First-principles data

At the PBE level, SrZrFe4 in F-43m (at 16 GPa) shows a largest single-site spin moment (m_max) of 1.784 μ_B.

At the rSCAN level, CdMnTe2 in Cm, monoclinic (+0.75% shear strain between [100] and [010]) shows a largest single-site spin moment (m_max) of 4.213 μ_B.

At the r2SCAN level, NaBa4V3O12 in Im-3m, cubic shows a largest single-site spin moment (m_max) of 0.000 μ_B.

According to PBEsol, rhombohedral BiFeO3 in R3c (-1% uniaxial strain along [0001]) has a largest single-site spin moment (m_max) of 3.600 μ_B, a total energy per atom referenced to zero strain of 0.590 meV/atom and an axial stress under uniaxial loading (tensile positive) of -1.233 GPa. Measurements on unstrained BiFeO3 (R3c) find an ordered moment of 3.8 μB (for Fe, approximate).

At the PBE+U level, Fe2OF3 in Cmcm, orthorhombic (+1% biaxial strain in the (001) plane) (remark: not the ground state) shows a largest single-site spin moment (m_max) of 4.190 μ_B.

According to PBE+U, Hg2CoF6 in Pnnm, orthorhombic has a largest single-site spin moment (m_max) of 2.790 μ_B.

According to PBEsol, MnO2 in I4_1/amd, tetragonal (remark: not the ground state) has a largest single-site spin moment (m_max) of 2.699 μ_B and a relative energy vs. the Fd-3m polymorph of 33.10 meV/atom. When MnO2 (rutile, P42/mnm) is measured, the ordered moment is 2.34 μB (for Mn, neutron scattering).

According to LDA+U, MnCoF4 in Cmmm, orthorhombic has a largest single-site spin moment (m_max) of 4.537 μ_B.

At the PW91 level, MnFeIn4O8 in F-43m (-1% biaxial strain in the (001) plane) (remark: not the ground state) shows a largest single-site spin moment (m_max) of 4.558 μ_B.

At the PBE+U level, Li3Ni3OF7 in R3m, rhombohedral shows a largest single-site spin moment (m_max) of 1.810 μ_B.

At the PBE level, Li2MgMn3O8 in R-3m (-1.6% biaxial strain in the (0001) plane) shows a largest single-site spin moment (m_max) of 2.772 μ_B, a total energy per atom referenced to zero strain of 5.400 meV/atom and an average in-plane normal stress (+ tensile, − compressive) of -5.080 GPa. In the lab, unstrained Li2MgMn3O8 (cation-ordered cubic spinel, P4332) shows an ordered moment of 3 μB (powder, for Mn, 1.8 K, SQUID magnetisation isotherm up to 7 T).

At the HSE06 level, Ca2Cr2O5 in Pbam (-1% biaxial strain in the (001) plane) (remark: not the ground state) shows a largest single-site spin moment (m_max) of 2.830 μ_B.